Simulation summary

compound & space group & case & experimental value & method & remark & calculated band gap [eV] \\
\hline
Ti$_3$VWN$_5$ & R3m, rhombohedral & - & - & HSEsol & - & 0.00 \\
In$_3$Al$_3$P$_4$As$_2$ & P3m1, trigonal & - & - & SCAN & - & 1.35 \\
MgAu$_2$F$_8$ & I422, tetragonal & - & - & GGA-PBEsol & - & 1.65 \\
Mn$_2$NiSn & P4/mmm, tetragonal & - & - & HSE & - & 0.00 \\
Sc$_2$NaInSe$_4$ & P2/m, monoclinic & - & - & HSE & - & 0.62 \\
AgNa$_4$Cl$_5$ & Immm, orthorhombic & on the lattice of KNa4Cl5 & - & HSE & - & 4.20 \\
YAlGeO$_5$ & Pbam, orthorhombic & - & - & B1WC & - & 5.62 \\
HfZrI$_4$Cl$_2$ & C2, monoclinic & - & - & DFT-LDA & - & 0.00 \\
RuCu$_4$Al$_5$ & C2/m, monoclinic & - & - & DFT-LDA & - & 0.00 \\
Pb$_3$Ge$_3$S$_2$Se$_4$ & P$\bar{3}$m1, trigonal & - & - & optB88-vdW & - & 0.00 \\
Cd$_4$In$_2$AsPN$_8$ & Pm, monoclinic & - & - & HSE & - & 1.30 \\
AuSbSe & C2/m & at 6 GPa & - & HSE & - & 0.00 \\
PdCoNi$_2$Ge$_2$ & P$\bar{6}$m2, hexagonal & - & - & HSE & - & 0.00 \\
Zr$_2$NbGe$_2$ & P4/mbm, tetragonal & - & - & HSE & - & 0.00 \\
HfNi2Si2 & I4/mmm & -0.75% uniaxial strain along [100] & - & HSE & - & 0.00 \\
MoPtAu & Cmmm, orthorhombic & on the lattice of MoPdPt & - & HSE & - & 0.00 \\
nitrogen & C222$_1$, orthorhombic & - & N2 (Pa-3): optical gap = 8.5 eV (film, 6 K, VUV absorption) & r²SCAN+D3(BJ) & - & 7.67 \\
CH$_3$Cl & Cmc2$_1$, orthorhombic & at 6 GPa & - & r²SCAN0 & - & 8.14 \\
Rb$_2$LaInO$_4$ & P2/m, monoclinic & - & - & GGA-PBEsol & - & 1.75 \\
PdPt3In4 & Im-3m & +1.5% uniaxial strain along [110], other dimensions held & - & HISS+SOC & - & 0.00 \\
VPt$_2$SSe$_5$ & P3m1, trigonal & on the lattice of TaPt2SSe5 & - & BEEF-vdW & doubtful: it relaxed to a cell whose proportions differ from the given one's by over 8% & 0.00 \\
Sc3Ag3VTe8 & R-3m & - & - & DFT-LDA & - & 0.00 \\
trigonal BaNiO₂ & P3₁21 & - & - & TM & - & 0.34 \\
SrCd$_5$Bi$_4$ & P$\bar{3}$m1, trigonal & +1% uniaxial strain along [11-20] & - & r²SCAN & - & 0.00 \\
Hg7O3Cl2 & Pbcm & - & - & GGA-PBEsol & - & 0.95 \\
IrPt & I41/amd & - & - & HISS & - & 0.00 \\
selenium trioxide & P$\bar{4}$2$_1$c, tetragonal & at 2 GPa & - & HSEsol & - & 4.20 \\
Pb2ZnWO6 & Fm-3m & - & - & AM05 & - & 2.48 \\
Cd3Zn2Te4Se & Cm & at 1.5 GPa & - & HSE & - & 1.62 \\
SrCd$_4$O$_5$ & C2/m, monoclinic & on the lattice of SrCa4O5 & - & HSE & - & 1.57 \\
BeCu$_3$O$_4$ & P$\bar{4}$3m, cubic & - & - & r²SCAN & - & 0.00 \\
MgSn$_5$O$_6$ & P4mm, tetragonal & -1% biaxial strain in the (001) plane & - & DFT-LDA & - & 0.33 \\